DFT results

Calculations on K2TaNbO6 (Pm) with HSE06@PBE yield a theoretical smallest direct gap of 4.040 eV.

Calculations on In2Al5P7 (I-4m2) with PBE+D3 yield a theoretical smallest direct gap of 1.488 eV.

With r2SCAN meta-GGA, we obtain for HfPtS4 (P2/m) a theoretical smallest direct gap of 1.144 eV.

Calculations on macedonite (lead titanium oxide) (biaxial ε_∥ = -1.2%, (001) plane) with GW (G0W0 from PBE) yield a theoretical smallest direct gap of 4.147 eV.

With HSE06@PBE, we obtain for ZrSn3O8 (P2) a theoretical smallest direct gap of 4.157 eV.

When BN (hexagonal (layered), P63/mmc) is measured, the smallest direct gap is 6.42 eV (film, 300 K, photocurrent excitation spectroscopy). Calculations on boron nitride (P-6m2) (biaxial ε_∥ = +1.6%, (0001) plane) with PBE0@PBE yield a theoretical smallest direct gap of 6.389 eV.

Calculations on ZrSiC2 (P63mc) (biaxial ε_∥ = -2%, (0001) plane) with revPBE yield a theoretical smallest direct gap of 0.840 eV.

Calculations on a two-dimensional structure of WSeTe (+4.8% in-plane biaxial strain) with r2SCAN meta-GGA yield a theoretical smallest direct gap of 0.969 eV.

Calculations on BaCaTi2O6 (P4/mmm) (+2% uniaxial strain along [001], other dimensions held) with PW91 yield a theoretical smallest direct gap of 1.837 eV.

Calculations on CdHgPBr (Pmm2) with rSCAN yield a theoretical smallest direct gap of 1.360 eV.

With rev-vdW-DF2, we obtain for SnGeSe2 (Pmc21) (-1% strain applied along the [100] axis) a theoretical smallest direct gap of 0.939 eV.

With HSE06@PBE, we obtain for BaCaHf2O6 (P4/mmm) a theoretical smallest direct gap of 5.758 eV.

With DFT (PBE), we obtain for Na2Ge2Se5 (Cmcm) (-0.8% strain applied along the [010] axis) a theoretical smallest direct gap of 1.647 eV.

Experiment gives ZnSnAs2 (I-42d) a band gap of 0.67 eV. Calculations on chalcopyrite zinc tin diarsenide (I-42d) with PBE0 yield a theoretical smallest direct gap of 1.248 eV.

Calculations on LuCuF2Cl2 (P4mm) with HSEsol yield a theoretical smallest direct gap of 3.698 eV.

With HSE06 hybrid DFT, we obtain for Al2AsSb (P3m1) a theoretical smallest direct gap of 0.817 eV.

Calculations on Cs2InBiBrCl5 (I4mm) with HSE06@PBE yield a theoretical smallest direct gap of 1.936 eV.

With HSE06 hybrid DFT, we obtain for a two-dimensional structure of Sn2TiS6 a theoretical smallest direct gap of 1.543 eV.

With r2SCAN+D3(BJ), we obtain for a two-dimensional structure of BiSbSe3 (+1% uniaxial strain along the shortest lattice vector) a theoretical smallest direct gap of 1.250 eV.

With HSE06@PBE, we obtain for Ge3Si13 (Cm) a theoretical smallest direct gap of 1.467 eV.

With HSE06 hybrid DFT, we obtain for Ba2TiSnO6 (P4/mmm) (+1.5% biaxial strain in the (001) plane) a theoretical smallest direct gap of 3.816 eV.

Calculations on In2GaAl3P6 (Cm) (constrained to the In2GaAl3As6 lattice) with HSE06@PBE yield a theoretical smallest direct gap of 1.519 eV.

Experimentally, GaN (P63mc) has a band gap of 3.4 eV (hexagonal). With r2SCANh, we obtain for hexagonal gallium(III) nitride a theoretical smallest direct gap of 3.071 eV.

With HSE06 hybrid DFT, we obtain for Sr3AsBi (Pm-3m) (P = 4.5 GPa) a theoretical smallest direct gap of 0.456 eV.